DFT results

When AgCu2AsTe4 (No. 121) is calculated with PBEsol, the average volume per atom is 27.2 Å³/atom.
When KNaPbHgCl6 (No. 146) is calculated with HSE06, the reciprocal of the direction-averaged inverse hole effective mass is 0.942 m0 and the mixing enthalpy with respect to R3 K2PbHgCl6 and R3 Na2PbHgCl6 is 4.933 meV per atom.
We ran LDA on HfRhBi (F-43m) and found that its reciprocal of the direction-averaged inverse hole effective mass is 0.265 m0, its polycrystalline shear modulus in the Voigt-Reuss-Hill approximation is 58.13 GPa, its Hill-averaged Young's modulus is 154.4 GPa, its elastic constant C11 is 227.6 GPa and its elastic constant C12 is 111.3 GPa.
When CaHfSe3 (No. 2) is calculated with r2SCAN, the ΔE_f is -1.70 eV per atom.
We ran HSE06 on W3MoSe4Te4 (No. 25) and found that its computed bandgap energy is 1.33 eV.
When CsIrSe2 (No. 194) is calculated with SOGGA11, the elastic Debye temperature θ_D is 211.5 K.
We ran r2SCAN on CaHfV2O8 (No. 119) and found that its ρ is 4.982 g/cc, its average nearest-neighbor distance is 1.794 Å, its cell length a is 6.985 Å, its c-axis length is 6.128 Å and its avg. NN distance at the Hf site (8 neighbors) is 2.223 Å.
When CsRbCaH4 (No. 107) is calculated with ωB97X, the computed bandgap energy is 9.00 eV.
We ran PBEsol on LaScIn2O6 (No. 148) (uniaxial strain ε = +0.8% along [11-20]) and found that its energy difference ΔE with respect to the unstrained lattice is 0.509 meV per atom and its axial stress under uniaxial loading (tensile positive) is 1.368 GPa.
We ran HSE06 on ordered AlP0.4As0.6 (No. 5) and found that its computed bandgap energy is 2.13 eV.
When CaNb2O6 (No. 12) is calculated with r2SCAN (remark: without LO-TO splitting), the highest phonon wavenumber at q = 0 (without LO–TO splitting) is 862 cm⁻¹. In the lab, CaNb2O6 (Pbcn) shows a highest zone-centre phonon of 904 cm⁻¹ (powder, FT-Raman at room temperature).
We ran PBEsol on ullmannite-type IrSbSe and found that its average volume per atom is 19.7 Å³/atom.
When SrCaAg2 (Fm-3m) is calculated with HSE06, the average volume per atom is 28.8 Å³/atom.
We ran mBEEF on Ag6SbAsO8 (P23) and found that its average volume per atom is 15.7 Å³/atom.
When Pb5S2Se2Te (No. 160) (uniaxial strain ε = +1% along [0001]) is calculated with HSE06 (remark: without LO-TO splitting), the highest phonon wavenumber at q = 0 (without LO–TO splitting) is 223 cm⁻¹.
We ran HSE06 on ZrIrCuAl (No. 216) and found that its minimum optical phonon frequency ω_min at the Γ point (imaginary modes negative) is 86.06 cm⁻¹.